Calculated properties

[PBEsol+SOC] CoNi₂ (0001) surface (P-3m1, No. 164), film thickness 12.0 Å: work function = 5.01 eV
[DFT-PBEsol] HfTi₃C₂N₂ (P4/mmm, No. 123), neutral N monovacancy (next to 2 Hf and 4 Ti), 32-atom simulation cell, with respect to the elemental phases: formation energy = 3.27 eV
[DFT (LDA)] Cs₃IrF₆ (C2/m, No. 12), neutral O interstitial, 30-atom simulation cell, with respect to the elemental phases (remark: doubtful: it includes the strain energy of another functional's geometry): formation energy = -1.22 eV
[OFR2] In₂BiS₄ (Imma, No. 74): density of states within about 0.4 eV of the Fermi level = 0.261 states/eV per atom
[DFT-HSE06] SrZn₂P₂ (11-20) surface (P-3m1, No. 164), film thickness 8.1 Å: mean distance to the nearest neighbour = 2.519 Å, distance between the film's outermost nuclei = 6.243 Å, shortest distance between two atoms = 2.370 Å
[DFT-PBEsol] Ba2PdCuAl6 (R-3m): density of states within about 0.4 eV of the Fermi level = 0.319 states/eV per atom
[DFT-PBEsol] Co₂ZnGe (P4/mmm, No. 123), substitutional Cu on the Co site, 1/16 substitution (remark: doubtful: the cells may be in different spin or electronic states, so their differences needn't come from the stated change): density of states within about 0.4 eV of the Fermi level = 0.614 states/eV per atom
[DFT-HSE06] Mn₂AgSnSe₄ (I-42m, No. 121), neutral Sn monovacancy, 32-atom supercell: net spin moment of the cell = 0.000 μB, largest spin moment on one atom = 4.363 μB
[r2SCAN+SOC] Mo3Te4 (R-3), Au substituting for Mo, 1 in 12 (remark: doubtful: it includes the strain energy of another functional's geometry): substitution energy = 1.33 eV
[DFT (LDA)] ordered InTe₀.₅S₀.₅ (R3m, No. 160): calculated smallest direct gap = 0.424 eV
[DFT-r2SCAN] Nb₂S₃ (C2/m, No. 12): calculated band gap = 0.00 eV
[SOGGA] MnNi3Ga (C2/c), (110) surface, 7.8 Å film (remark: doubtful: it includes the strain energy of another functional's geometry): surface energy = 2.40 J/m²
[DFT-PBEsol] In3AlP4 (I-42m), Ga substituting for In (site 1 of 2), 1 in 12: calculated widest gap near the Fermi level = 1.211 eV, calculated gap between filled and empty levels = 1.211 eV; vs experiment: In3AlP4 (alloy, P63mc): band gap = 2.05 eV (nanostructure, 300 K, cathodoluminescence)
[DFT-PBEsol] CaNi₄Au₈ (C2/m, No. 12), neutral Au self-interstitial, 26-atom simulation cell, with respect to the elemental phases (remark: doubtful: a label or description may not fit the structure that was computed): formation energy = 2.44 eV
[HISS] Tl₂ZnF₄ (100) surface (I4/mmm, No. 139), film thickness 4.1 Å: calculated smallest direct gap = 6.180 eV
[DFT-r2SCAN] Ag₂InBSe₄ (I-4, No. 82): volume = 23.5 Å³ per atom
[DFT-PBEsol] GeSi₃C₃Sn (P3m1, No. 156), neutral Sn monovacancy (site 1 of 2), 48-atom simulation cell, with respect to the elemental phases (remark: doubtful: the cell isn't fully relaxed): formation energy = 3.60 eV
[vdW-DF-cx] InBi₂Te₄ (R-3m, No. 166), freestanding sheet, 1 ML (remark: doubtful: it includes the strain energy of another functional's geometry): formation energy = -0.18 eV per atom
[DFT-r2SCAN] Ti₅RhSb₂ (101) surface (I4/mcm, No. 140), film thickness 4.6 Å: surface energy = 1.46 J/m²
[DFT (LDA)] VAu₃ (Pmmn, No. 59), substitutional W on the vanadium site, 1/8 substitution: density of states within about 0.4 eV of the Fermi level = 0.868 states/eV per atom, spin polarisation near the Fermi level = 11.07 %, net spin moment of the cell = 2.221 μB, largest spin moment on one atom = 2.124 μB
[DFT-r2SCAN] Pt₄Pd₄Zn (100) surface (I4/mmm, No. 139), film thickness 8.2 Å: mean distance to the nearest neighbour = 2.672 Å, distance between the film's outermost nuclei = 6.794 Å, shortest distance between two atoms = 2.614 Å
[EAM (force field)] Ta₁₀CuPd (P-1, No. 2): bulk modulus = 166 GPa
[r2SCAN+rVV10] NiCuSn₂ (11-20) surface (P-3m1, No. 164), film thickness 8.0 Å: density of states within about 0.2 eV of the Fermi level = 0.610 states/eV per atom
[DFT-r2SCAN] beta-Cu₃V₂O₈, substitutional Mn on the Cu site (site 1 of 2), 1/6 substitution (remark: not the ground state): lattice constant a = 6.309 Å, lattice constant b = 7.998 Å, lattice constant c = 6.239 Å, mean distance from the doped site to its 4 nearest neighbours = 1.902 Å, change in volume per atom = -1.365 %